{"compound": "wurtzite ZnS", "system": "ε_[11-20] = +1.2%, uniaxial", "lab value": "unstrained ZnS (2H, P63mc): band gap 3.91 eV (2 K, gap at Gamma)", "method": "LDA", "theoretical band gap [eV]": 1.92}
{"compound": "wurtzite CdS", "space_group": "P63mc", "system": "+2% uniaxial strain along [11-20], other dimensions held", "lab value": "unstrained CdS (wurtzite, P63mc): band gap 2.53 eV (300 K)", "method": "RS-DDH", "theoretical band gap [eV]": 2.20}
{"compound": "AgIn2BiI6", "space_group": "R3, no. 146", "method": "HISS", "theoretical band gap [eV]": 2.31}
{"compound": "ZrMo2N3", "space_group": "R32", "method": "WC", "theoretical band gap [eV]": 0.00}
{"compound": "rhombohedral LaFeO3", "system": "under 5 GPa", "method": "LDA", "theoretical band gap [eV]": 0.00}
{"compound": "Cu2SiS2Te", "space_group": "Imm2, no. 44", "method": "r2SCAN", "theoretical band gap [eV]": 0.85}
{"compound": "YHBr2", "space_group": "P63/mmc", "system": "+1.2% biaxial strain in the (0001) plane", "method": "rVV10", "theoretical band gap [eV]": 3.36}
{"compound": "rock-salt BaTe", "space_group": "Fm-3m", "system": "+3% biaxial strain in the (110) plane", "method": "GW (G0W0@PBE)", "theoretical band gap [eV]": 2.50}
{"compound": "CuAlS2", "space_group": "P63/mmc, no. 194", "lab value": "CuAlS2 (I-42d): band gap 3.49 eV (300 K, optical)", "method": "r2SCAN", "theoretical band gap [eV]": 1.74}
{"compound": "RbNaCa2P2", "space_group": "P4mm, no. 99", "method": "optB88-vdW", "theoretical band gap [eV]": 1.15}
{"compound": "CrGa2S4", "space_group": "P-3m1, no. 164", "system": "+1.5% (0001) biaxial strain, out-of-plane dimension fixed", "method": "HSE06", "theoretical band gap [eV]": 0.00}
{"compound": "Ti2TaCu3", "space_group": "P2/m, no. 10", "method": "HSE12+SOC", "theoretical band gap [eV]": 0.00}